DFT results

ZnCuS₂O₈ (C2/m), biaxially strained by +2.25% in the (001) plane, cell otherwise fixed; r²SCAN; largest spin moment on one atom 0.735 μB; energy relative to the unstrained cell 7.171 meV/atom; mean in-plane stress, positive in tension 4.332 GPa
VTe (Cmcm), -1% biaxial strain in the (001) plane; HSE12s; largest spin moment on one atom 2.541 μB
NiAg₂Mn₂O₆ (nickel silver manganese oxide) (R3), at 6 GPa; HSE06; largest spin moment on one atom 2.964 μB
KCr₂F₇ (potassium chromium fluoride) (Cmmm), keeping the KTi₂F₇ lattice; HSE12s; largest spin moment on one atom 2.584 μB
CsCrTe₂ (cesium chromium telluride) (R3m), biaxially strained by +1% in the (0001) plane, cell otherwise fixed; DD-r2SCANH; largest spin moment on one atom 3.428 μB
NiO (nickel oxide) (Fm3̄m), moments aligned ferromagnetically; HSEsol; largest spin moment on one atom 1.708 μB [experimental value: NiO (rock salt, Fm-3m): ordered moment 2 μB (for Ni)]
ZnCrF₆ (zinc chromium fluoride) (R3̄); PBEsol; largest spin moment on one atom 1.917 μB
Sr2CuSO6 (I4/m); LDA; largest spin moment on one atom 0.512 μB
ScMnO3 (P21/c); r²SCAN (remark: not the ground state); largest spin moment on one atom 3.740 μB [experimental value: ScMnO3 (hexagonal YMnO3 type, P63cm): ordered moment 4 μB (for Mn, approximate, neutron diffraction)]
double perovskite RuLa₂LiO₆, (001) biaxial strain, ε = +2.4%; r²SCAN; largest spin moment on one atom 2.024 μB; median energy of the optical transitions 6.587 eV; energy relative to the unstrained cell 7.167 meV/atom; mean in-plane stress, positive in tension 4.029 GPa [experimental value: unstrained RuLa2LiO6 (P21/c): ordered moment 2.2 μB (for Ru, give or take 0.2, by neutron diffraction)]
Cs₂KMoBr₆ (cesium potassium molybdenum bromide) (Fm3̄m); PBEsol (remark: doubtful: two programs disagree under PBEsol); largest spin moment on one atom 2.383 μB
BiVF₆ (bismuth vanadium fluoride) (R3̄); r²SCAN (remark: doubtful: it relaxed to a cell whose proportions differ from the given one's by over 8%); largest spin moment on one atom 1.856 μB